Crystal & Space group & System & Method & Result & expt. \\
\hline
Ti$_{3}$VC$_{3}$ & No. 63 & - & r²SCAN & length of lattice vector a 8.276 Å; unit cell dimension b 8.651 Å; c-axis lattice parameter 4.354 Å & - \\
Nb$_{2}$Se$_{9}$ & No. 15 & - & r²SCAN+D3(BJ) & length of lattice vector a 10.93 Å; unit cell dimension b 12.74 Å; c-axis lattice parameter 8.189 Å & - \\
Cu$_{2}$InAlSe$_{4}$ & No. 121 & Tl$_\text{In}$ center, sublattice concentration 1/4 & r²SCAN & length of lattice vector a 5.715 Å; c-axis lattice parameter 11.34 Å; average nearest-neighbor distance at the 4-coordinate dopant site 2.698 Å; relative change in mean atomic volume 0.679 % & - \\
IrIn$_{3}$ & No. 62 & - & GGA-PBEsol & length of lattice vector a 7.452 Å; unit cell dimension b 8.308 Å; c-axis lattice parameter 5.304 Å; crystallographic density D$_{x}$ 10.86 g/cc; mean nearest-neighbour distance 2.743 Å; smallest interatomic separation 2.741 Å & a = 7.456, b = 8.314, c = 5.313 Å (single crystal, 295 K, single-crystal X-ray diffraction, on the paper's own axes) \\